Simulation summary

At the hybrid DFT (HSE06) level, YRh(BO3)2 [R32, no. 155] shows a theoretical band gap Eg of 3.60 eV.
At the r²SCAN+rVV10 level, PaRu3C [Pm-3m, no. 221] shows a theoretical band gap Eg of 0.00 eV.
At the hybrid DFT (HSE06) level, Zn3Mn2FeSn6N12 [I-4, no. 82] shows a theoretical band gap Eg of 0.00 eV.
According to DFT (r2SCAN), calcium gallate [P21/m, no. 11] has a theoretical band gap Eg of 4.02 eV.
According to G0W0 with spin-orbit coupling, Hf2ON2 [P1, no. 1] has a theoretical band gap Eg of 3.24 eV.
At the hybrid DFT (HSE06) level, BaSrSn2Ge2Sb2As2 [P42, no. 77] shows a theoretical band gap Eg of 0.35 eV.
According to DFT (r2SCAN), LiBaC12 [P6/mmm, no. 191] has a theoretical band gap Eg of 0.00 eV.
At the hybrid DFT (HSE06) level, silver aluminum selenide [P213, no. 198] shows a theoretical band gap Eg of 1.35 eV. As measured, AgAlSe2 (I-42d) has a band gap of 2.55 eV.
According to hybrid DFT (HSE06), Bi4Se5S [C2/m, no. 12] has a theoretical band gap Eg of 0.51 eV.
According to hybrid DFT (HSE06), HgBe3F6 [R3m, no. 160] has a theoretical band gap Eg of 4.32 eV.
According to DD-RSH-CAM with spin-orbit coupling, Cs2BeTiO4 [F-43m, no. 216] has a theoretical band gap Eg of 7.86 eV.
At the hybrid DFT (HSE06) level, aluminum orthoborate [C2/c, no. 15] shows a theoretical band gap Eg of 7.88 eV.